{"formula": "PdCo5", "sg": "No. 187", "xc": "SevenNet-l3i5 (machine-learned potential)", "bulk modulus [GPa]": 209}
{"formula": "iron(II) selenide (FeSe)", "sg": "No. 67", "case": "(001)-plane biaxial strain: +2.4%, cell clamped out of plane", "xc": "LDA", "magnetic moment [μB per atom]": 0.0}
{"formula": "Hf4Se3S5", "case": "two-dimensional structure, under an in-plane biaxial strain of +2.4%", "xc": "PBEsol", "ionization energy [eV]": 6.1}
{"formula": "TaNbV2O10", "sg": "No. 6", "xc": "HSE03", "calculated smallest direct gap [eV]": 2.677}
{"formula": "NiZnSn2", "sg": "No. 164", "case": "ε_biax = -3% in the (0001) plane", "xc": "PBEsol", "density of states at the Fermi level [states/eV per atom]": 0.383, "mean Fermi velocity [10⁵ m/s]": 8.939, "mean in-plane stress, positive in tension [GPa]": -5.666}
{"formula": "rhombohedral bismuth ferrite", "sg": "No. 161", "case": "external pressure of 4.5 GPa", "xc": "r²SCAN", "magnetic moment [μB per atom]": 0.0, "expt.": "BiFeO3 (perovskite): saturation moment per atom = 0.01 μB (in a saturating field, 5 K, weak ferromagnetism of canted antiferromagnet, epitaxial film, SQUID magnetometry)"}
{"formula": "Sr2HfTiO6", "sg": "No. 38", "case": "ε_biax = +1.5% in the (001) plane", "xc": "r²SCAN", "remark": "doubtful", "shortest distance from Ti to its first shell of neighbours [Å]": 1.860}
{"formula": "Sc2Ge2Te5", "sg": "No. 164", "case": "ε_biax = +1.5% in the (0001) plane", "xc": "rev-vdW-DF2", "volume [Å³ per atom]": 29}
{"formula": "HfSnO4", "sg": "P21212", "xc": "r²SCAN", "volume [Å³ per atom]": 12}
{"formula": "GeSi3O8", "sg": "No. 5", "case": "uniaxial strain ∥ [010]: -0.8%", "xc": "r²SCAN", "electron effective mass [electron masses]": 0.58}
{"formula": "Cu2Cd2N", "sg": "P4/mmm", "case": "at 3 GPa", "xc": "PBEsol", "density of states within about 0.2 eV of the Fermi level [states/eV per atom]": 0.355}
{"formula": "Ga5AlN6", "sg": "No. 156", "case": "uniaxial strain ∥ [11-20]: +0.5%", "xc": "PBEsol", "hole mass (harmonic mean over directions) [m_e]": 0.531, "energy relative to the unstrained cell [meV/atom]": 0.254, "uniaxial stress, positive in tension [GPa]": 1.494}
{"formula": "Fe5Pt2Ni3", "sg": "No. 123", "case": "ε_biax = +1% in the (001) plane", "xc": "WC", "magnetic moment [μB per atom]": 1.6}
{"formula": "lead(II) oxide (PbO)", "case": "two-dimensional structure", "xc": "PBE", "electron affinity [eV]": 1.9}
{"formula": "cubic potassium cadmium fluoride", "xc": "PBEsol", "volume [Å³ per atom]": 17, "expt.": "KCdF3 (Pnma): volume = 16.13 Å³/atom (diffraction)"}
{"formula": "ZrSi2O6", "sg": "C222", "xc": "PBE0@PBE", "calculated smallest direct gap [eV]": 7.721}